{"formula": "cesium sodium tin arsenide (CsNaSnAs2)", "sg": "I-4m2, no. 119", "xc": "DFT-HSE06", "calculated VBM–CBM gap [eV]": 0.41}
{"formula": "beryllium cobalt fluoride (BeCoF4)", "sg": "I-4, no. 82", "xc": "r2SCAN+U", "calculated VBM–CBM gap [eV]": 4.64}
{"formula": "uranium copper silicide (UCu2Si2)", "sg": "I4/mmm, no. 139", "xc": "DFT-PBE", "calculated VBM–CBM gap [eV]": 0.00, "experiment": "band gap 0 eV (a metal, no gap)"}
{"formula": "NbHS2", "sg": "P63/mmc", "xc": "DFT-HSE06", "calculated VBM–CBM gap [eV]": 2.39}
{"formula": "Ba2LaNbO6", "sg": "I4/m", "xc": "DFT-HSE06", "calculated VBM–CBM gap [eV]": 4.57}
{"formula": "Zn5Te4S", "sg": "I-4m2", "xc": "DFT-HSE06", "calculated VBM–CBM gap [eV]": 2.13}
{"formula": "ordered Hf0.5Zr0.5Br2F", "sg": "P2/m, no. 10", "xc": "DFT-HSE06", "calculated VBM–CBM gap [eV]": 1.18}
{"formula": "CuGaGeS4", "sg": "I-4, no. 82", "xc": "r2SCANh", "calculated VBM–CBM gap [eV]": 2.80}
{"formula": "cobalt sulfide (CoS)", "sg": "F-43m, no. 216", "xc": "r2SCAN+rVV10", "calculated VBM–CBM gap [eV]": 0.68}
{"formula": "rubidium mercury niobium fluoride (RbHgNbF6)", "sg": "F-43m, no. 216", "xc": "DD-r2SCANH with spin-orbit coupling", "calculated VBM–CBM gap [eV]": 5.84}
{"formula": "gadolinium zinc iodide (GdZnI5)", "sg": "P4/n, no. 85", "xc": "DFT-r2SCAN", "calculated VBM–CBM gap [eV]": 2.17}
{"formula": "lithium zinc iodide (Li2ZnI4)", "sg": "I-4, no. 82", "xc": "r2SCANh", "calculated VBM–CBM gap [eV]": 4.49}
{"formula": "cesium sodium aluminum fluoride (Cs2NaAlF6)", "sg": "Fm-3m, no. 225", "xc": "DD-r2SCANH with spin-orbit coupling", "calculated VBM–CBM gap [eV]": 12.56}
{"formula": "cadmium nickel telluride (CdNiTe)", "sg": "F-43m, no. 216", "xc": "DFT-HSE06", "calculated VBM–CBM gap [eV]": 0.00}
{"formula": "intermetallic BaAu", "sg": "Pnma, no. 62", "xc": "DFT-r2SCAN", "calculated VBM–CBM gap [eV]": 0.00}
{"formula": "Ge2As2Te5", "sg": "Cm, no. 8", "xc": "r2SCAN+rVV10", "calculated VBM–CBM gap [eV]": 0.38}
{"formula": "AuTeBr7", "sg": "P-1", "xc": "r2SCAN+rVV10", "calculated VBM–CBM gap [eV]": 1.06}
{"formula": "CsTlIn2Te4", "sg": "I422", "xc": "DFT-r2SCAN", "calculated VBM–CBM gap [eV]": 1.73}
{"formula": "Sc2CF2", "sg": "P63mc", "xc": "DFT-HSE06", "calculated VBM–CBM gap [eV]": 1.84}
{"formula": "YScAl3", "sg": "Pmmn", "xc": "DFT-r2SCAN", "calculated VBM–CBM gap [eV]": 0.00}
{"formula": "NaAlO(CO3)", "sg": "P-6, no. 174", "xc": "DFT-HSE06", "calculated VBM–CBM gap [eV]": 6.39}
{"formula": "copper aluminum oxide (CuAlO2)", "sg": "P42/mmc, no. 131", "xc": "DFT-HSE06", "calculated VBM–CBM gap [eV]": 3.02}
{"formula": "rubidium indium hydride (Rb2InH3)", "sg": "P-3m1, no. 164", "xc": "HSEsol", "calculated VBM–CBM gap [eV]": 1.21}
{"formula": "Li4NbSe2Br3", "sg": "P-6m2, no. 187", "xc": "HSE06+D3", "calculated VBM–CBM gap [eV]": 1.28}